Crystal, Symmetry, Case, Theory, Remark, Result, measured
Co3Al2B2, Cmmm, no spin, r2SCAN+rVV10, -, volume 9.5 Å³ per atom, -
RbYTe2, P63/mmc, -, HSE, -, computed least direct gap 2.91 eV; computed band gap with spin-orbit coupling 1.73 eV, -
β-brass (CuZn), Pm-3m, -, r²SCAN, -, volume 12.4 Å³ per atom, volume = 12.77 Å³/atom (diffraction)
AgAl3As2Se2, P-4m2, -, "HSE06's gap, shifted by Allen-Heine-Cardona theory (r2SCAN) and a learned potential's expansion (of a structure that only it relaxed)", -, "band gap at 300 K, with r2SCAN's phonons 1.98 eV", -
B11 TiAg, -, -, r²SCAN, -, computed band gap 0.00 eV, -
Bi12FeTa3O28, P1, -, HSE, -, computed band gap 1.11 eV, -
GaVO4, I-4, vanadium-site W, "r2SCAN, against HSE06's band edges", -, "defect's donor level, below the conduction-band bottom 1.13 eV; defect's deepest level, from the nearer band edge 1.13 eV", -
Ta2NbB2, P4/mbm, "(001) face, slab: large", r²SCAN, -, adsorption energy of F by r2SCAN -2.676 eV, -
Y2MgSe4 spinel, -, -, "the study of doping limits (r2SCAN+rVV10, against HSE06's band edges)", -, n-type doping limit below the conduction-band bottom -0.64 eV; p-type doping limit above the valence-band top 0.48 eV, -
RhZr32Te31, Cm, without spin polarization, r²SCAN, -, volume 24.6 Å³ per atom, -
CoCr4Sn3(PO4)8, Cm, -, r2SCAN+U, the magnetic order is undecided, largest atomic moment 2.96 μB; magnetisation 0.23 T; size of the spin polarisation at Fermi level 100 %; lead of parallel spins over the best other order -5 meV per magnetic atom, -
Sc2Ti2O7, C2/m, -, r2SCAN+U, -, shear modulus 52 GPa; Young's modulus 138 GPa, -